Computed values

r2SCAN+rVV10 predicts that monoclinic MnRh3Sb4 (P2/m) has a maximum on-site magnetic moment of 4.06 μB, a saturation magnetic polarisation Js of 0.00 T, a magnitude of the spin polarisation of the Fermi-level density of states of 0.00 % and an energetic preference for ferromagnetism over the lowest-lying alternative ordering of -35.5 meV per magnetic atom.
r2SCAN meta-GGA gives tetragonal Zr3Ge (P42/n) a shear modulus G of 57 GPa and a Young's modulus E of 148 GPa.
DFT (PBEsol) gives tetragonal Y4Fe3CoB4 (P-42m) an E_form of -0.45 eV/atom.
r2SCAN meta-GGA predicts that monoclinic Li2MgCdHfO5 (C2) has a density of 6.35 g cm⁻³, an energy above the convex hull of competing phases of 80 meV/atom and a cohesive energy of 5.22 eV/atom.
r2SCAN meta-GGA gives a (112)-oriented surface of orthorhombic Li2La2Ge3 (Cmcm) a work function of 3.36 eV.
r2SCAN+U predicts that monoclinic Mo4O11 (Pc) has an E_form of -1.91 eV/atom. In experiments on Mo4O11 (mP60, P21/c), the formation enthalpy is -2834 kJ/mol (single crystal, 298.15 K, derived from peritectic phase equilibrium).
DFT (PBEsol) predicts that tetragonal Ti2Co3CuGa2 (P42/mcm) has a maximum on-site magnetic moment of 0.86 μB, a saturation magnetic polarisation Js of 0.22 T, a magnitude of the spin polarisation of the Fermi-level density of states of 27 % and an energetic preference for ferromagnetism over the lowest-lying alternative ordering of 8 meV per magnetic atom.
r2SCAN+U predicts that rhombohedral Cs2Cu3TiF12 (R-3m) has a shear modulus G of 21 GPa and a Young's modulus E of 53 GPa.
r2SCAN meta-GGA gives triclinic SnMoO4(TeO3) (P1) an E_form of -1.67 eV/atom.
r2SCAN meta-GGA predicts that HfCo2 (P63/mmc) has an E_form of -0.25 eV/atom. Experiment gives HfCo2 (Fd-3m) a formation enthalpy of -118 kJ/mol (by direct synthesis calorimetry).
DFT (PBEsol) predicts that VFeAu (P4/nmm) (remark: the magnetic order is undecided) has a maximum on-site magnetic moment of 1.49 μB, a saturation magnetic polarisation Js of 0.19 T and a magnitude of the spin polarisation of the Fermi-level density of states of 47 %.
r2SCAN meta-GGA gives monoclinic Mg5VO6 (C2/m) a magnetic moment per atom of 0.00 Bohr magnetons per atom.